Sc7InN8 (R-3m) was studied in PET-OMat-S (machine-learned potential), where its lowest Γ-point phonon frequency excluding acoustic modes (imaginary reported as negative) equals 72.59 1/cm.
WMoN (R3m) (at 6 GPa) was studied in r²SCAN, where its volume equals 11.9 A^3/atom.
monoclinic HfW2TiSi4 (Pm, No. 6) was studied in GGA-PBEsol, where its formation energy from the elements equals -0.46 eV atom⁻¹.
Within r²SCAN, rhombohedral CeB3C3 (R3m, No. 160) (+3% biaxial strain in (0001), no Poisson relaxation) is found to have a magnetization M of 0.13 μB/atom.
Within GGA-PBE, hexagonal MoGeC2 (P63mc, No. 186) (pressure: 6 GPa) is found to have a DOS(E_F) of 0.217 states/eV per atom.
MgZnTe2 (P3m1) (+1.6% biaxial strain in the (0001) plane, other dimensions held) was studied in GGA-PBE, where its theoretical minimum direct band gap equals 1.241 eV.
Within GGA-PBE, rhombohedral bismuth scandate (R3c, No. 161) is found to have a mass density of 7.118 g/cm^3, an average nearest-neighbor distance ⟨d_NN⟩ of 2.111 Å, a lattice constant a of 5.780 Å, a length of lattice vector c of 14.61 Å and an average Sc-site bond length (6 nearest neighbors) of 2.141 Å.
Within PET-OMAD-S (machine-learned potential), rhombohedral ordered W0.5Mo0.5B2 (R-3m, No. 166) is found to have a lowest Γ-point phonon frequency excluding acoustic modes (imaginary reported as negative) of 103.3 1/cm.
Ga2Al3P3As2 (Cm) (-4.5% biaxial strain in the (100) plane) was studied in GGA-PBE, where its volume equals 20.6 A^3/atom.
orthorhombic SnPbZr2O6 (Pmm2, No. 25) was studied in MACE-MPA-0 (machine-learned potential), where its volume equals 15.2 A^3/atom.
Within GGA-PBE, tetragonal CrFeCuGa (P4mm, No. 99) (pressure: 12 GPa) is found to have a magnetization M of 0.00 μB/atom.
orthorhombic PtCu3Al8 (C222, No. 21) (ε_biax = -0.75% in the (001) plane) was studied in PET-OMat-S (machine-learned potential), where its volume equals 15.2 A^3/atom.
In experiments on unstrained RbH (Fm-3m), the optical gap is 4.91 eV (at an unstated temperature, by optical transmission). B1 rubidium hydride (+1.5% biaxial strain in (001), no Poisson relaxation) was studied in GGA-PBE, where its theoretical minimum direct band gap equals 2.926 eV.
Within GGA-PBEsol, gamma-copper(I) bromide (ε_[111] = +2%, uniaxial) is found to have a lowest Γ-point phonon frequency excluding acoustic modes (imaginary reported as negative) of 142.2 1/cm.
trigonal LiPdGaF6 (P-31c, No. 163) (+2% biaxial strain in (0001), no Poisson relaxation) was studied in r²SCAN, where its mean density of states in a window of roughly ±0.4 eV centred on E_F equals 0.568 states/eV per atom, its strain energy equals 4.385 meV atom⁻¹ and its direction-averaged in-plane stress σ_ip (positive for tension) equals 3.723 GPa.
Within r²SCAN+rVV10, InGa3AlN5 (R3m) is found to have a m_h* (harmonic average over directions) of 0.578 m0.
rhombohedral Zr5C2N3 (R-3m, No. 166) (+2.4% biaxial strain in (0001), no Poisson relaxation) was studied in GGA-PBE, where its mean density of states in a window of roughly ±0.2 eV centred on E_F equals 0.254 states/eV per atom.
Pb4Ti2Sb2O13 (Imm2) (+1.5% biaxial strain in the (100) plane) was studied in GGA-PBE, where its first-shell Pb bond distance (max.) equals 3.050 Å and its ε_zz (z normal to the (100) plane) equals -0.931 %.
Within GGA-PBEsol, orthorhombic Na3F2Cl (Immm, No. 71) (ordered Imm2 structure) is found to have a lattice constant a of 3.475 Å, a unit-cell edge length b of 5.166 Å, a length of lattice vector c of 10.55 Å, a mass density of 2.498 g/cm^3 and an average nearest-neighbor distance ⟨d_NN⟩ of 2.354 Å.
Within rSCAN, tetragonal CaPbTi2S6 (P4/mmm, No. 123) (lattice fixed to that of SrPbTi2S6) is found to have a mean density of states in a window of roughly ±0.2 eV centred on E_F of 0.227 states/eV per atom.
In the lab, BaCl2 (Pnma) shows a static permittivity of 11.4 (298 K, at 60 MHz). trigonal barium chloride (P-3m1, No. 164) was studied in PBE+D3(BJ), where its ε(0) equals 6.4.
monoclinic AsSb3SeTe5 (Cm, No. 8) was studied in LDA, where its formation energy from the elements equals -0.03 eV atom⁻¹.
Within r²SCAN, monoclinic ordered In0.625Al0.375N (C2/m, No. 12) is found to have a theoretical minimum direct band gap of 1.821 eV.
cubic NiPd (Pm-3m, No. 221) (pressure: 1.5 GPa) was studied in PW91, where its magnetization M equals 0.41 μB/atom.
As measured, unstrained GaSb (F-43m) has a band gap of 0.73 eV (298 K). zinc-blende GaSb (F-43m) (-2% biaxial strain in the (001) plane) was studied in GGA-PBEsol (remark: doubtful: the gap is so narrow that the bands may be crossed or inverted), where its theoretical minimum direct band gap equals 0.138 eV.
HfTa2WC4 (R3m) was studied in LAK, where its theoretical bandgap energy equals 0.00 eV.
FeCoNi2 (R-3m) was studied in GGA-PBEsol, where its magnetization M equals 1.38 μB/atom.
Within GGA-PBE, rhombohedral LaSc2RuO6 (R3, No. 146) is found to have a max. atomic spin moment m_s of 0.803 μ_B.
Within LDA, Ge2Si (Imm2) (at 8 GPa) is found to have a volume of 19.3 A^3/atom.
Within HSE, TiSiC2 (P3m1) is found to have a theoretical minimum direct band gap of 1.656 eV.
orthorhombic SiWO5 (Amm2, No. 38) was studied in PET-OMat-S (machine-learned potential), where its highest Gamma-point phonon wavenumber of the calculated cell equals 931.0 1/cm.
rhombohedral Al3Ti2 (R-3m, No. 166) was studied in GGA-PBE, where its lowest Γ-point phonon frequency excluding acoustic modes (imaginary reported as negative) equals 87.68 1/cm.